Simulation summary

Compound & Symmetry & System & Functional & Computed band-gap energy [eV] & experiment \\
\hline
SnSiO4 & I41/amd & - & DFT-HSE06 & 4.14 & - \\
CsCrP2Se7 & C2 & at 0.5 GPa & HSEsol & 2.00 & - \\
HfPN3 & Amm2 & - & DFT-PBEsol & 0.78 & - \\
Sc2ZnSnO6 & P-6m2 & - & DFT-HSE06 & 1.69 & - \\
zincblende MgO & - & with the lattice vectors of ZnO & DFT-HSE06 & 5.29 & unstrained MgO (NaCl type, Fm-3m): band gap = 8.0 eV \\
tetragonal perovskite BaTiO3 & - & uniaxial ε_[001] = -3%, ε_⊥ = 0 & TPSS & 2.02 & BaTiO3 (P4mm): band gap = 3.3 eV (n-type) \\
Mg3Zn4O7 & Cm & ordered Cm structure with 52% unlike-atom pairs & LAK & 2.40 & - \\
Au3Ag4In5 & P3m1 & +1% biaxial strain parallel to (0001), zero out-of-plane strain & optB88-vdW & 0.00 & - \\
hexagonal ZnTe & P6_3mc & - & RPBE+D3 & 1.37 & ZnTe (P63mc): band gap = 2.3 eV (nanostructure, micro-photoluminescence of single nanowires at room temperature) \\
Tl2PbSnF6 & P4/mmm & - & optB88-vdW & 0.92 & - \\
ZnSe & P63mc & on the lattice of ZnS & PBE0@PBE & 3.91 & unstrained ZnSe (F-43m): band gap = 2.6 eV (300 K) \\
rhombohedral GeTe & - & under biaxial strain of -0.8% in the (10-10) plane & PW91+SOC & 0.22 & unstrained GeTe (distorted rock salt, R3m): band gap = 0.6 eV \\
Na3Cl2I & P-3m1 & +2.4% biaxial strain parallel to (0001), zero out-of-plane strain & HSE06@PBE & 3.88 & - \\
PtCuAl4 & I422 & - & DFT-PBE & 0.00 & - \\
Pb3ZrSn2O9 & P4mm & with the lattice vectors of Pb3ZrTi2O9 & DFT-PBEsol & 2.15 & - \\
LiI & Fm-3m & at a pressure of 4 GPa & GW (G0W0@PBE) & 5.99 & LiI (Fm-3m) at ambient pressure: band gap = 5.9 eV \\